We ran r²SCAN on Fe2NdGe2 (I4/mmm, tetragonal) and found that its V/N is 17.6 Å³/atom. We ran r²SCAN on ordered Hg0.25Cd0.75O (Pm-3m, cubic) and found that its V/N is 13.4 Å³/atom. We ran r²SCAN+rVV10 on InGe2Bi (I-42d) and found that its V/N is 30.4 Å³/atom. When Bi5Se5S2 (C2/m, monoclinic) is calculated with r²SCAN, the V/N is 28.9 Å³/atom. We ran r²SCAN+U on V12PbSr3O32 (C2/m, monoclinic) and found that its V/N is 14.1 Å³/atom. We ran r²SCAN+rVV10 on Al2Te5 (I4/m, tetragonal) and found that its V/N is 31.8 Å³/atom. We ran r²SCAN on Cu15Al4Sn (P4/mmm) and found that its V/N is 12.5 Å³/atom. We ran r²SCAN on Fe11Si5 (Pm-3m, cubic) and found that its V/N is 10.6 Å³/atom. When GaPd6Se2 (I4mm, tetragonal) is calculated with r²SCAN, the V/N is 17.1 Å³/atom. We ran r²SCAN+rVV10 on tsumoite (bismuth monotelluride) and found that its V/N is 34.9 Å³/atom. In experiments on it, the volume is 33.89 Å³/atom (diffraction). When C6H4B2N2SeCl6 (C2/c, monoclinic) is calculated with r²SCAN+rVV10, the V/N is 15.7 Å³/atom. Experimentally, it has a volume of 16.10 Å³/atom (296 K, diffraction). When chalcopyrite zinc silicon diarsenide (I-42d, tetragonal) is calculated with HSE, the V/N is 21.7 Å³/atom. We ran r²SCAN on PbPdCa (Pnma, orthorhombic) and found that its V/N is 23.8 Å³/atom. As measured, PbPdCa (P-62m) has a volume of 23.00 Å³/atom (diffraction). When OsSc3O (Cmcm, orthorhombic) is calculated with r²SCAN, the V/N is 16.0 Å³/atom. When Be2MgSe3 (Cc, monoclinic) is calculated with r²SCAN+rVV10, the V/N is 19.8 Å³/atom. When Bi3Al4As (I-42m, tetragonal) is calculated with r²SCAN+rVV10, the V/N is 29.3 Å³/atom. We ran r²SCAN on Fe12NdB6 (R-3m, rhombohedral) and found that its V/N is 10.6 Å³/atom. When Ru3Ni3Ta2 (P-6m2, hexagonal) is calculated with r²SCAN, the V/N is 13.4 Å³/atom. When PtTcHf2 (Fm-3m, cubic) is calculated with r²SCAN, the V/N is 17.6 Å³/atom. When Zn2Ta2O7 (C2/m) is calculated with r²SCAN+rVV10, the V/N is 13.3 Å³/atom. We ran r²SCAN+rVV10 on SnCdCu2Se3S (Cm, monoclinic) and found that its V/N is 23.3 Å³/atom. We ran r²SCAN+rVV10 on ordered LaTe0.75S0.25 (R-3m, rhombohedral) and found that its V/N is 31.5 Å³/atom. When AlPdPu (Imma, orthorhombic) is calculated with r²SCAN, the V/N is 19.1 Å³/atom. When Sr16FeV7O32 (P4/mmm) is calculated with r²SCAN+U, the V/N is 13.3 Å³/atom.